perovskite BaUS3: theory against experiment

Density
- calculated, DFT-PBE: 5.55 g/cm³
- calculated, DFT (r2SCAN): 5.49 g/cm³
- calculated, r2SCAN+rVV10: 5.58 g/cm³
- measured: 5.6 g/cm³ (GdFeO3 type, X-ray density, X-ray powder diffraction)

Volume
- calculated, DFT (r2SCAN): 28.48 Å³/atom
- calculated, DFT-PBE: 28.19 Å³/atom
- calculated, r2SCAN+rVV10: 28.08 Å³/atom
- measured: 27.70 Å³/atom (100 K, diffraction)